[r2SCAN+U] chalcocyanite (copper sulfate): cell volume per atom = 11 Å3/atom; vs expt.: volume = 11.30 Å³/atom (diffraction)
[DFT (PBE)] phosphorus pentaselenide [No. 14]: cell volume per atom = 33 Å3/atom; vs expt.: volume = 26.97 Å³/atom (295 K, diffraction)
[DFT (r2SCAN)] VAu2 [Cmcm]: cell volume per atom = 17 Å3/atom; vs expt.: volume = 15.93 Å³/atom (diffraction)
[r2SCAN+D3] CdCl2-type nickel chloride [No. 166]: cell volume per atom = 20 Å3/atom; vs expt.: volume = 20.31 Å³/atom (diffraction)